We ran PET-OMat-S (machine-learned potential) on WZ GaAs and found that its volume is 23.8 Å³/atom. Experimentally, GaAs (F-43m) has a volume of 22.59 Å³/atom (diffraction).
We ran CHGNet 0.3.0 (machine-learned potential) on MgZn₃O₄ (magnesium zinc oxide) (No. 38) (+0.75% uniaxial strain along [001]) and found that its volume is 12.9 Å³/atom.
We ran PBEsol+D3 on α-As₂Te₃ and found that its volume is 26.4 Å³/atom. Measurements on it find a volume of 28.25 Å³/atom (diffraction).
When alpha-Sn (No. 227) is calculated with PBE, the volume is 36.7 Å³/atom. In the lab, it shows a volume of 34.19 Å³/atom (diffraction).
We ran PBEsol on Nb2C (P-3m1) and found that its volume is 13.8 Å³/atom.
When AgCrHfS₄ (silver chromium hafnium sulfide) (No. 10) is calculated with PBEsol, the volume is 19.3 Å³/atom.
We ran SevenNet-0+D3(BJ) (machine-learned potential) on Mg2Zn5STe6 (R3m) and found that its volume is 28.2 Å³/atom.
When Ag₄CuInSn₂ intermetallic (No. 6) (-3% biaxial strain in the (010) plane) is calculated with r2SCAN, the volume is 19.1 Å³/atom.
We ran r2SCAN on C15 CaPd₂ (No. 227) (at 4.5 GPa) and found that its volume is 18.1 Å³/atom.
When Sr₂MnCoO₆ (strontium manganese cobalt oxide) (No. 123) is calculated with PBEsol, the volume is 10.8 Å³/atom.
We ran SevenNet-l3i5 (machine-learned potential) on Ge₅SSe₂Te₂ (No. 1) (Cm order with 0% unlike pairs) and found that its volume is 25.8 Å³/atom.
We ran PBEsol on Hf₂ZrNb₂N₅ (hafnium zirconium niobium nitride) (No. 71) and found that its volume is 11.1 Å³/atom.
When Pb₂ZrSnO₆ (lead zirconium tin oxide) (No. 25) is calculated with MACE-MPA-0 (machine-learned potential), the volume is 14.7 Å³/atom.
When Zr₂N₂S (No. 71) is calculated with revPBE, the volume is 17.5 Å³/atom. When Zr2N2S (P-3m1) is measured, the volume is 14.43 Å³/atom (diffraction).
We ran SevenNet-l3i5 (machine-learned potential) on PdAu3 (C2/m) (+0.8% biaxial strain in the (100) plane) and found that its volume is 17.5 Å³/atom.
When Cd3ZnS4 (P3m1) is calculated with PET-OMat-S (machine-learned potential), the volume is 24.7 Å³/atom.
We ran LDA on PtBi2 (P31m) and found that its volume is 25.1 Å³/atom. As measured, PtBi2 (Pa-3) has a volume of 25.08 Å³/atom (diffraction).
When MgZn4O5 (R3m) (+1.5% biaxial strain in the (0001) plane) is calculated with MACE-MPA-0 (machine-learned potential), the volume is 12.6 Å³/atom.
We ran PBE+U on Zn₆SnO₈ (zinc tin oxide) (No. 225) and found that its volume is 11.1 Å³/atom.
We ran EAM (force field) on hcp Ta (remark: doubtful: it relaxed to a cell whose proportions differ from the given one's by over 8%) and found that its volume is 17.7 Å³/atom. As measured, Ta (P-421m) has a volume of 18.34 Å³/atom (diffraction).
When HgCdSTe (No. 160) is calculated with Stillinger-Weber (force field), the volume is 29.0 Å³/atom.
We ran PBE on Sc2InAlO6 (R3) and found that its volume is 11.3 Å³/atom.
When TlBr (Cmcm) is calculated with r2SCAN, the volume is 34.2 Å³/atom. Experimentally, TlBr (Pm-3m) has a volume of 31.52 Å³/atom (diffraction).
When Al₆PAs₃Sb₂ (No. 8) (at 4 GPa) is calculated with PBE, the volume is 23.7 Å³/atom.